First-principles data

With GFN1-xTB (tight binding), we obtain for niobium diselenide (No. 166) a softest optical mode frequency at q = 0 (negative if unstable) of 108.4 1/cm. Calculations on As1 In2 Sb1 (No. 115) with DFT-LDA yield an average volume per atom of 30.6 A^3/atom. With PBEsol+D3, we obtain for Al4 S1 Se1 Te2 (No. 156) (in the Ga4Te2SeS lattice) a harmonic average of the effective mass of holes over crystal directions of 0.258 m_0. Calculations on CuPt-type InGaP2 (under an applied pressure of 1.5 GPa) with MACE-MPA-0 (machine-learned potential) yield a softest optical mode frequency at q = 0 (negative if unstable) of 66.59 1/cm. With HSE06@PBE, we obtain for a nanosheet of Cd1 Sn1 Te2 a theoretical electronic band gap of 1.55 eV. With PBE+D3(BJ), we obtain for α-magnesium chloride (No. 166) ((0001)-plane biaxial strain: +2%) a theoretical electronic band gap of 5.30 eV. As measured, unstrained MgCl2 (R-3m) has a band gap of 7.5 eV (estimated from Cl K X-ray emission and absorption spectra). Calculations on BiAlO3 (R3m) with PBE+D3(BJ) yield a harmonic average of the effective mass of holes over crystal directions of 1.407 m_0. With revPBE, we obtain for In2GaNAs2 (Imm2) a density of electronic states g(E) within roughly 0.2 eV on either side of the Fermi level of 0.100 states/eV per atom. Calculations on N2 Ti1 Zr1 (No. 166) with GGA-PBEsol yield an average volume per atom of 10.6 A^3/atom. Calculations on Hf1 S8 Zr3 (No. 215) with GGA-PBEsol (remark: without LO-TO splitting) yield a highest Γ-point phonon frequency of 381 1/cm. With GGA-PBE, we obtain for YScGaN3 (P3m1) (-3% biaxial strain in the (0001) plane) a unit-cell edge length a of 3.170 Å, a lattice parameter c of 7.892 Å, a volumetric mass density of 5.939 g/cm3, a mean NN distance of 2.227 Å, a minimum first-shell coordination distance d_min of Y of 2.340 Å and a maximum distance from Y to its first-shell neighbors of 2.343 Å. With GGA-PBEsol, we obtain for In1 N2 Sc1 (No. 123) a softest optical mode frequency at q = 0 (negative if unstable) of 150.2 1/cm. With GFN1-xTB (tight binding), we obtain for wurtzite gallium phosphide ((0001)-plane biaxial strain: +1.5%) an average volume per atom of 23.1 A^3/atom. As measured, unstrained GaP (F-43m) has a volume of 20.24 Å³/atom (diffraction). Calculations on Mg5 O6 Zn1 (No. 157) ([11-20]–[0001] shear strain: +1.5%) with MACE-MPA-0+D3(BJ) (machine-learned potential) yield a strain energy per atom of 0.413 meV per atom and a shear stress component of 0.748 GPa. With GGA-PBEsol, we obtain for Co3 Cu1 (No. 164) ((11-20)-plane biaxial strain: -0.75%) a unit-cell edge length a of 2.453 Å, a lattice parameter c of 15.99 Å, a volumetric mass density of 9.516 g/cm3, a mean NN distance of 2.413 Å, a minimum first-shell coordination distance d_min of Co of 2.393 Å and a maximum distance from Co to its first-shell neighbors of 2.513 Å. With GGA-PBE, we obtain for Eu3 Fe1 O1 (No. 221) ((110)-plane biaxial strain: -1%) a maximum atom-resolved spin moment of 6.542 Bohr magnetons, a strain energy per atom of -7.548 meV per atom and a mean in-plane normal stress in the tension-positive convention of -1.190 GPa. With GGA-PBEsol, we obtain for simple hexagonal tin a density of electronic states g(E) within roughly 0.2 eV on either side of the Fermi level of 0.490 states/eV per atom, a ⟨vF⟩ of 14.21 10⁵ m/s, a Voigt–Reuss–Hill shear modulus of 23.32 GPa, a Young's modulus (Voigt–Reuss–Hill average) of 61.45 GPa, a single-crystal elastic constant C11 of 91.51 GPa and a single-crystal elastic constant C12 of 63.85 GPa. Measurements on Sn (tetragonal, I41/amd) find a shear modulus of 20.4 GPa (polycrystal). Measurements on Sn (β (tetragonal), I41/amd) find a Young's modulus of 44 GPa. With PBE+U, we obtain for Mn1 O6 Sb1 Sr2 (No. 139) a maximum atom-resolved spin moment of 3.830 Bohr magnetons. Calculations on B2 MgSc (Pm-3m) with GGA-PBE yield a density of electronic states g(E) within roughly 0.2 eV on either side of the Fermi level of 1.230 states/eV per atom, a ⟨vF⟩ of 3.077 10⁵ m/s, a Voigt–Reuss–Hill shear modulus of 29.54 GPa, a Young's modulus (Voigt–Reuss–Hill average) of 74.06 GPa, a single-crystal elastic constant C11 of 65.51 GPa and a single-crystal elastic constant C12 of 42.32 GPa. Calculations on Ag5CuSn2 (Pm) (-1.5% uniaxial strain along [100]) with GGA-PBE yield a unit-cell edge length a of 5.072 Å, a cell parameter along the b axis of 4.823 Å, a lattice parameter c of 6.081 Å, a volumetric mass density of 9.379 g/cm3, a mean NN distance of 2.890 Å and a minimum first-shell coordination distance d_min of Sn of 2.854 Å. Calculations on Mg1 O4 Zn3 (No. 156) ((0001)-plane biaxial strain: -3%) with HSE06@PBE yield a theoretical min. direct gap of 2.801 eV. As measured, Mg1 O4 Zn3 (alloy, P63mc) has a band gap of 3.83 eV (film, optical absorption). With PBE+D3(BJ), we obtain for Ga1 In1 Se2 (No. 160) a formation energy per atom of -0.49 eV/atom. Calculations on 3R-calcium digermanide with WC yield a density of electronic states g(E) within roughly 0.2 eV on either side of the Fermi level of 0.179 states/eV per atom and a ⟨vF⟩ of 4.573 10⁵ m/s. With GGA-PBE, we obtain for As2 Ga3 In1 Sb2 (No. 35) a unit-cell edge length a of 8.595 Å, a cell parameter along the b axis of 8.636 Å, a lattice parameter c of 6.108 Å, a volumetric mass density of 5.254 g/cm3, a mean NN distance of 2.595 Å and a minimum first-shell coordination distance d_min of In of 2.674 Å.